Task: estimate the r2SCAN+rVV10 result for Bi3SbTe6 (P21/m).
Answer: energy of formation -0.19 eV/atom

Q: What does G0W0 with the Bethe-Salpeter equation (from r2SCAN) give for strontium orthoplumbate (No. 55) (remark: estimated for the indirect exciton, with the direct one at 2.86 eV)?
A: The theoretical optical gap by G0W0 and the Bethe-Salpeter equation is 2.77 eV.
Experimentally, it has an optical gap of 1.75 eV (roughly, at room temperature, by diffuse reflectance, on a powder).

Q: What does r²SCAN give for TiScO (No. 129)?
A: The elongation of the equilibrium shape is 1, the flatness of the equilibrium shape is 1.173, the share of the equilibrium shape on its main form of face is 46 %, the mean surface energy of the equilibrium shape is 1.38 J/m² and the formation energy of a 5 nm particle is -1.956 eV per atom.

Q: What does r²SCAN give for V<sub>3</sub>Ta<sub>2</sub>Si (No. 194)?
A: The elongation of the equilibrium shape is 1.14, the flatness of the equilibrium shape is 1, the share of the equilibrium shape on its main form of face is 31.2 %, the mean surface energy of the equilibrium shape is 2.75 J/m², the formation energy of a 5 nm particle is -0.066 eV per atom and the sphericity of the equilibrium shape is 0.97.